DFT results

crystal & space group & system & theory & remark & result & experimental value \\
\hline
RuPt$_{5}$GeSi$_{5}$ & Pm, No. 6 & - & r2SCAN & doubtful: it includes the strain energy of another functional's geometry & ΔH$_{f}$ -0.55 eV/atom & - \\
Fe$_{9}$Co$_{7}$ & Pm$\bar{3}$m, No. 221 & under uniaxial strain of -1.6% in the [110] direction & PBE & - & volume 11.4 Å^3/atom & - \\
Ni$_{3}$AgCu$_{2}$Sn$_{2}$ & Pmm2, No. 25 & - & revPBE & - & average DOS within approximately ±0.2 eV of the Fermi level 0.599 states/eV per atom & - \\
NbSiC2 & P63mc & - & PBEsol & - & average DOS within approximately ±0.2 eV of the Fermi level 0.399 states/eV per atom & - \\
GaAl3O6 & Cm & +2% biaxial strain in the (100) plane & PBE & - & longest center-to-vertex distance in the Ga coordination polyhedron 2.126 angstrom; strain component in the direction normal to (100) -2.160 % & - \\
face-centered cubic Ti & - & under uniaxial strain of -0.8% in the [110] direction & PET-OMat-S (machine-learned potential) & - & volume 17.2 Å^3/atom & unstrained Ti (P63/mmc): volume 17.66 Å³/atom (diffraction) \\
Fe$_{2}$Rh$_{3}$In & P$\bar{3}$m1, No. 164 & - & PET-OMat-S (machine-learned potential) & - & bulk modulus 166 GPa & - \\
MgGeO2 & Cm & at 2 GPa & rev-vdW-DF2 & - & volume 11.7 Å^3/atom & - \\